orthorhombic Bi2Al4O9(100) covered by orthorhombic SrSnO3(001) / r2SCAN+rVV10 with HSE06 band edges / valence band discontinuity ΔEv (positive if higher in SrSnO3) -0.452 eV / conduction band discontinuity ΔEc (positive if higher in SrSnO3) -0.738 eV
Fm-3m NaCl(100) on Pa-3 PtP2(110), fit 4 / r2SCAN+rVV10 / interfacial work of separation 0.276 J m⁻² / shortest distance across the interface 2.69 Å / interfacial dipole -1.28 eV
F-43m BN(110) on Ia-3 Y2O3(110) / r2SCAN+rVV10 / interfacial work of separation 1.88 J m⁻² / shortest distance across the interface 1.47 Å / interfacial dipole 3.14 eV
tetragonal PbF4(001) on monoclinic Ag2SiS3(001) / r2SCAN+rVV10 / interfacial work of separation 0.591 J m⁻² / shortest distance across the interface 2.22 Å / interfacial dipole 3.41 eV
hexagonal Os(10-11) on tetragonal ZrO2(001), fit 2 / r2SCAN+rVV10 / shortest distance across the interface 1.99 Å / interfacial dipole 0.523 eV
Ir15Ta3Er2 [P4/mmm, No. 123], (001) facet / r²SCAN / surface energy γ 2.58 J m⁻²
Fm-3m MgO(100) on P63/mmc Sc2O2S(0001) / r2SCAN+rVV10 with HSE06 band edges / valence band discontinuity ΔEv (positive if higher in MgO) -1.20 eV / conduction band discontinuity ΔEc (positive if higher in MgO) 2.25 eV
Ti3P [Pnma, No. 62], (122) facet / GGA-PBEsol / surface energy γ 2.26 J m⁻²
Fm-3m NaCl(100) on Pm-3m CsPbCl3(110), fit 2 / r2SCAN+rVV10 / interfacial work of separation 0.225 J m⁻² / shortest distance across the interface 2.72 Å / interfacial dipole -0.485 eV
monoclinic MoO2(10-1)/cubic AlSb(110) contact / r2SCAN+rVV10 with HSE06 band edges (remark: this method failed a lab check: a barrier's change between two metals on one substrate) / electron injection barrier 0.956 eV / hole injection barrier 0.598 eV
junction between Ge0.9375Sn0.0625 and Si0.5Ge0.5 (substrate: Si0.5Ge0.5(001)) / HSE06+SOC / conduction band discontinuity ΔEc (positive if higher in Si0.5Ge0.5) -0.166 eV / valence band discontinuity ΔEv (positive if higher in Ge0.9375Sn0.0625) 0.656 eV / theoretical band gap Eg of Ge0.9375Sn0.0625 0.479 eV / theoretical band gap Eg of Si0.5Ge0.5 0.968 eV
cubic Au(110) on tetragonal AgInS2(110) / r2SCAN+rVV10 (remark: this method failed a lab check: work of separation) / interfacial work of separation 1.20 J m⁻²
BeGeN2 [Pna2_1, No. 33] / r²SCAN / theoretical minimum direct band gap 3.94 eV [expt.: BeGeN2 (Pmc21): band gap = 4.9 eV (powder, diffuse reflectance)]
NiWP [P-62m, No. 189] / GGA-PBEsol / density 12.55 g/cc / signed distance to the hull of all other phases (positive above) 2 meV atom⁻¹ / DOS at the Fermi level 0.78 per eV per atom
tetragonal BAsO4(100) covered by cubic NaI(100) / r2SCAN+rVV10 with HSE06 band edges / valence band discontinuity ΔEv (positive if higher in NaI) 5.59 eV / conduction band discontinuity ΔEc (positive if higher in NaI) 3.31 eV
trigonal PdTe2(0001) on cubic ZnTe(110) / r2SCAN+rVV10 (remark: this method failed a lab check: work of separation) / interfacial work of separation 0.240 J m⁻²